In experiments on Os2Si3 (Pbcn), a = 11.094, b = 8.927, c = 5.551 Å (diffraction, on the paper's own axes). Os2Si3 in Pbcn, no. 60 was studied in r²SCAN+D4, where its lattice constant a equals 11.157 Å, its lattice constant b equals 8.944 Å and its lattice constant c equals 5.577 Å. In experiments on Cr2CoO4 (Fd-3m), the volume is 10.34 Å³/atom (diffraction). spinel Cr2CoO4 was studied in B3LYP, where its volume equals 11 Å³ per atom.